FeNi3S4 (P-43m) by DFT-LDA => ΔH_f -0.61 eV per atom
Ag3Ga2AlSeS5 (P1) by HSE06 hybrid DFT => ΔH_f -0.70 eV per atom
double perovskite Ca2MgWO6 by WC (remark: doubtful: it includes the strain energy of another functional's geometry) => ΔH_f -2.84 eV per atom
W2Te (C2/m) by DFT-LDA (remark: doubtful: it includes the strain energy of another functional's geometry) => ΔH_f 0.34 eV per atom
Cs2LiOsC6N6 (Fm-3m) by MS1 => ΔH_f -0.17 eV per atom
Ti2Co4Al3 (P-3m1) by r2SCAN meta-GGA => ΔH_f -0.52 eV per atom
ScCo2 (Fd-3m) by MACE-MPA-0 (machine-learned potential) => ΔH_f -0.35 eV per atom; vs experiment: formation enthalpy = -97.49 kJ/mol (powder, direct synthesis calorimetry)
Ni2RuTaO6 (R3) by r2SCAN meta-GGA => ΔH_f -1.71 eV per atom